crystal & symmetry & system & theory & remark & result & expt. \\
\hline
CdHgZnTe$_3$ & P3m1, trigonal & (11$\bar{2}$0)-oriented surface, 4.5 Å slab & HSEsol & - & ionisation energy 5.75 eV & - \\
ordered MgSn$_{0.5}$Si$_{0.5}$N$_2$ & I$\bar{4}$, tetragonal & Ga$_{Si}$, on 1 of 4 sublattice sites & PBE+D3 & - & calculated largest eigenvalue gap in the neighborhood of the Fermi level 2.163 eV; calculated gap between the highest occupied and lowest unoccupied levels 0.000 eV & - \\
InAl$_2$PAs$_2$ & Imm2, orthorhombic & (100)-oriented surface, 4.1 Å slab & HSE06@PBE & - & CBM depth below vacuum 3.39 eV & - \\
ordered Sc$_{0.4}$In$_{0.2}$Al$_{0.4}$N & Cm, monoclinic & neutral V$_{Al}$ (6-fold site), 30 atoms per supercell & GGA-PBE & doubtful & net spin magnetization integrated over the cell 0.327 μ_B; maximum atom-resolved spin moment 0.039 μ_B & - \\
aluminium phosphate & P2$_1$, monoclinic & - & GGA-PBEsol & - & volume 15.8 Å³ per atom & AlPO4 (P3221): volume 12.88 Å³/atom (298 K, diffraction) \\
MgCdSSe & P3m1 & (11-20) surface, 16.7 Å film & r²SCAN & - & calculated E$_{gap}$ 2.53 eV & - \\
InGaAlSb3 & Imm2 & (010) surface, 8.9 Å film & PBE+D3(BJ) & - & ionisation energy 4.61 eV & - \\
RuAl & - & (110) film, about 12 Å thick, with Mg for the outermost Al & LDA & - & average distance from each atom to its closest neighbor 2.544 Å; out-of-plane distance between the outermost atoms 11.53 Å; nearest-neighbor distance between a substituted site and the rest of the film 2.687 Å & - \\